Simulation summary

Q: What does DFT (LDA) give for LiYS2 (P-3m1)?
A: The hole mass (harmonic mean over directions) is 0.534 m_e.

Task: estimate the rVV10 result for rhombohedral Hf3Te5Se (#146) (cell parameters taken from Ti3Te5Se) (remark: without LO-TO splitting).
Answer: highest zone-center phonon 198 cm⁻¹

Q: What does DFT-HSE06 give for monoclinic PbCaSr2Te4 (#10)?
A: The transverse speed of sound in a polycrystal is 2.042 km/s and the elastic Debye temperature is 205.0 K.

Q: What does DFT-PBEsol give for cubic Au2YMg (#225)?
A: The volume is 19.9 Å³ per atom.

Task: estimate the DFT-r2SCAN result for Na2AsPS4 (P1) (+2% uniaxial strain along [001], other dimensions held) (remark: without LO-TO splitting).
Answer: highest zone-center phonon 508 cm⁻¹

Task: estimate the DFT-r2SCAN result for Rb6OTe2 (P-3m1) (on the lattice of Cs6OTe2).
Answer: mean distance to the nearest neighbour 3.033 Å and mean distance from the Rb site to its first shell of neighbours 2.791 Å

Q: What does SevenNet-l3i5+D3(BJ) (machine-learned potential) give for trigonal Al2Zn2Se5 (#164)?
A: The volume is 22.2 Å³ per atom.

Task: estimate the DFT (LDA) result for Zn2Pb3Te5 (I-4m2).
Answer: volume 36.5 Å³ per atom

Task: estimate the r²SCAN+D3(BJ) result for tetragonal ScRbF2Br2 (#123).
Answer: mean electronic relative permittivity 2.847, long-wavelength refractive index (mean over directions) 1.687 and birefringence (extraordinary less ordinary index) 0.186

Q: What does HISS give for tetragonal InCd2AuS4 (#121)?
A: The computed smallest direct gap is 1.639 eV and the hole mass (harmonic mean over directions) is 0.439 m_e.

Q: What does DFT-PBEsol give for trigonal AgYS2 (#156)?
A: The mean electronic relative permittivity is 7.470 and the long-wavelength refractive index (mean over directions) is 2.733.

Q: What does DFT-PBEsol give for monoclinic ThCs2I2Br4 (#12) (remark: doubtful)?
A: The electron effective mass is 1.91 electron masses.

Q: What does DFT-PBEsol give for TiIr7 (Fm-3m) (+2% biaxial strain in the (001) plane, other dimensions held) (remark: without LO-TO splitting)?
A: The highest zone-center phonon is 195 cm⁻¹.

Q: What does DFT-PBEsol give for orthorhombic Al3Pt2Ir (#65)?
A: The lowest optical phonon at the zone centre (negative if imaginary) is -40.37 cm⁻¹.

Task: estimate the DFT-HSE06 result for Cu2In (Fd-3m).
Answer: volume 15.1 Å³ per atom

Task: estimate the DFT-r2SCAN result for orthorhombic ordered Mg0.25Zn0.75S0.75Te0.25 (#31).
Answer: volume 22.4 Å³ per atom

Task: estimate the DFT-PBEsol result for tetragonal In6Ir (#123) (remark: without LO-TO splitting).
Answer: highest zone-center phonon 160 cm⁻¹

Task: estimate the DFT-HSE06 result for trigonal PtSnHf2S8 (#156).
Answer: computed band gap 1.54 eV

Task: estimate the MACE-MPA-0 (machine-learned potential) result for cubic CuNi4Sc (#216).
Answer: longitudinal speed of sound in a polycrystal 5.734 km/s, transverse speed of sound in a polycrystal 3.031 km/s and elastic Debye temperature 432.1 K

As measured, AlCuNi2 (alloy, Pm-3m) has a formation enthalpy of -155.6 kJ/mol, or -0.4032 eV/atom (high-temperature direct reaction calorimetry).
Q: What does LAK give for tetragonal AlCuNi2 (#123)?
A: The formation energy is -0.31 eV per atom.

Task: estimate the DFT (LDA) result for orthorhombic ordered Ga0.75Al0.25As0.5Sb0.5 (#25) (+1.6% equibiaxial strain in (100), other strain components zero).
Answer: energy relative to the unstrained cell 5.589 meV/atom and mean in-plane stress, positive in tension 2.195 GPa

Task: estimate the DFT-HSE06 result for orthorhombic PtAuMoTa (#47).
Answer: volume 16.0 Å³ per atom

Task: estimate the PET-OMAD-S (machine-learned potential) result for tetragonal NiPdGe (#129) (biaxially strained by -0.75% in the (110) plane).
Answer: lowest optical phonon at the zone centre (negative if imaginary) 86.89 cm⁻¹

Q: What does PET-OMAD-S (machine-learned potential) give for tetragonal cadmium diphosphide (CdP2) (#98)?
A: The shear modulus (Hill average) is 26.88 GPa, the Young's modulus (Hill average) is 68.61 GPa, the elastic constant C11 is 60.60 GPa, the elastic constant C12 is 41.03 GPa, the elastic constant C13 is 41.23 GPa and the elastic constant C33 is 106.3 GPa.